Compound & Space group & System & Functional & Remark & Atomic volume [Å³ per atom] & experimental value \\
\hline
gamma′-Fe$_4$C & - & - & DFT-PBE & - & 10.6 & - \\
ThDy & Pm$\bar{3}$m & - & DFT-PBEsol & not the ground state & 29.6 & - \\
Mg$_4$Cd$_3$O$_7$ & R$\bar{3}$m & - & DFT-PBE & - & 11.3 & - \\
RuPdNi2Si4 & Pm & - & SevenNet-0 (machine-learned potential) & - & 13.3 & - \\
Ge$_2$CO$_2$ & I$\bar{4}$m2 & biaxially strained by +1% in the (001) plane & PBE+D3(BJ) & - & 12.2 & - \\
CoAg$_3$ & Pmm2 & - & DFT-PBEsol & - & 15.2 & - \\
CoRu$_3$Si$_4$ & Pm & at 6 GPa & PET-OMat-S (machine-learned potential) & - & 12.8 & - \\
HgZn$_3$S$_4$ & P3m1 & biaxially strained by -0.75% in the (0001) plane & DFT-PBE & - & 21.5 & - \\
ZrSiS & P4/nmm & ε_[100] = +1.6%, uniaxial & DFT-PBE & - & 17.3 & unstrained ZrSiS (P4/nmm): volume 16.95 Å³/atom (diffraction) \\
ScHf$_4$N$_5$ & I4/m & - & SevenNet-l3i5 (machine-learned potential) & - & 11.6 & - \\
YScAlN$_3$ & C2/m & - & DFT-PBEsol & - & 11.4 & - \\
Hf4WSi5 & R-3m & at 3 GPa & DFT-r2SCAN & - & 17.9 & - \\
m-ZrO$_2$ & - & ε_[100] = -1.2%, uniaxial & rigid-ion Morse (force field) & - & 11.7 & unstrained ZrO2 (P21/c): volume 11.70 Å³/atom (diffraction) \\
InGaMgO$_4$ & R3m & - & DFT-PBEsol & - & 11.7 & - \\
V$_2$IrC$_2$ & Cmcm & - & DFT-PBE & - & 10.2 & - \\
Ga$_3$AlP$_2$As$_2$ & Cm & ε_[001] = +1.5%, uniaxial & PET-OMat-S+D3(BJ) (machine-learned potential) & - & 21.7 & - \\
MnFeNi & Imm2 & biaxially strained by -1.2% in the (001) plane & MEAM (force field) & - & 11.6 & - \\
Gd3Co2B6 & P63/m & - & PBE+U & - & 14.2 & - \\
1T-PtSe2 & P-3m1 & - & PBE+rVV10L & - & 20.8 & volume 20.18 Å³/atom (diffraction) \\
ScBa$_2$Cu$_3$O$_7$ & Pmmm & at 4 GPa & DFT-r2SCAN & - & 12.4 & - \\
Si$_5$C$_3$Ge$_2$ & R3m & at 1.5 GPa & GFN1-xTB (tight binding) & - & 16.2 & - \\
Ba$_2$Ti$_2$Co$_2$As$_4$O & I4/mmm & biaxially strained by -1.2% in the (001) plane & CHGNet 0.3.0 (machine-learned potential) & - & 20.0 & - \\
Na$_4$Br$_3$Cl & Pm$\bar{3}$m & biaxially strained by -1% in the (001) plane & DFT-PBEsol & - & 24.5 & - \\
Nb5Si3 & P63/mcm & - & MACE-MPA-0 (machine-learned potential) & - & 16.3 & Nb5Si3 (I4/mcm): volume 16.03 Å³/atom (diffraction) \\
TiTaW$_2$Mo$_4$ & R$\bar{3}$m & biaxially strained by +1% in the (0001) plane & EAM (force field) & - & 16.4 & - \\
LiNbO3-type MnSnO$_3$ & - & - & rigid-ion Morse (force field) & - & 11.8 & MnSnO3 (R-3): volume 12.02 Å³/atom (diffraction) \\
SiS$_2$ & P6$_2$22 & - & CHGNet 0.3.0 (machine-learned potential) & - & 29.5 & SiS2 (I-42d): volume 21.34 Å³/atom (diffraction) \\
CsAu$_3$S$_2$ & P$\bar{3}$m1 & - & DFT-PBE & - & 33.5 & volume 28.11 Å³/atom (diffraction) \\
orthorhombic BaTiO$_3$ & - & ε_[100] = -1.6%, uniaxial & DFT-PBE & - & 13.6 & unstrained BaTiO3 (Amm2): volume 12.85 Å³/atom (diffraction) \\
NbNi3 & Pmmn & +0.75% biaxial strain in the (001) plane & DFT-PBEsol & - & 12.0 & unstrained NbNi3 (Pmmn): volume 12.44 Å³/atom (diffraction) \\
Zn$_2$HfSnO$_6$ & P2$_1$/c & biaxially strained by -3% in the (010) plane & MACE-MPA-0 (machine-learned potential) & - & 11.1 & - \\
In$_3$Ga$_2$AlP$_6$ & Cm & - & DFT (LDA) & - & 22.2 & - \\